Simulation summary

According to GGA-PBE, InAlO3 in P63/mmc (at 3 GPa) has a harmonic mean of the directional hole effective masses of 1.479 m₀.
At the GGA-PBEsol level, rhombohedral Cd5Zn2SSe6 in R3m, No. 160 (+1.5% biaxial strain parallel to (10-10)) shows a cell volume per atom of 26 Å^3/atom.
According to revPBE+D3(BJ), β-Sn3N4 (-2% biaxial strain parallel to (0001)) has a strain energy per atom of 8.422 meV atom⁻¹ and an avg. in-plane stress (+ = tension) of -4.043 GPa.
At the PBE+D3(BJ) level, monoclinic Hf2ZrS6 in C2/m, No. 12 shows a shortest S nearest-neighbour distance of 2.534 Å and a maximum first-shell bond length around sulfur of 2.558 Å.
According to GFN1-xTB (tight binding), trigonal TaSi5C6 in P3m1, No. 156 (-2.4% biaxial strain parallel to (11-20)) has an average DOS within approximately ±0.4 eV of the Fermi level of 0.217 states/eV per atom, a strain energy per atom of 16.99 meV atom⁻¹ and an avg. in-plane stress (+ = tension) of -9.949 GPa.
According to GGA-PBEsol, Li2CoNiO4 in P-3m1 has an average DOS within approximately ±0.2 eV of the Fermi level of 0.470 states/eV per atom, a spin polarisation of the electronic states near the Fermi level of 82.64 % and a largest atomic spin magnetic moment of 0.786 Bohr magnetons.
According to PET-OMat-S (machine-learned potential), dhcp Au has a frequency of the lowest Γ-point optical mode (negative values denote imaginary frequencies) of 20.67 cm^-1.
At the PET-MAD-S 1.6 (machine-learned potential) level, AuCu3-type ScIn3 in Pm-3m, No. 221 (-1% biaxial strain parallel to (001)) shows a cell volume per atom of 22 Å^3/atom. Experimentally, unstrained ScIn3 (Pm-3m) has a volume of 22.18 Å³/atom (diffraction).
At the CHGNet 0.3.0 (machine-learned potential) level, tetragonal Sn3SSeTe in I4mm, No. 107 (-2% biaxial strain parallel to (100)) shows a cell volume per atom of 29 Å^3/atom.
According to r2SCAN meta-GGA, monoclinic PtNi3Ge2Si2 in Pm, No. 6 (remark: doubtful: it includes the strain energy of another functional's geometry) has a heat of formation of -0.4 eV atom⁻¹.
At the HSE06@PBE level, GeSn2N4 in I-42d shows a calculated VBM–CBM gap of 1.4 eV.
At the Tersoff (force field) level, GeSi2 in Cm (+2% uniaxial strain along [010]) shows a cell volume per atom of 21 Å^3/atom.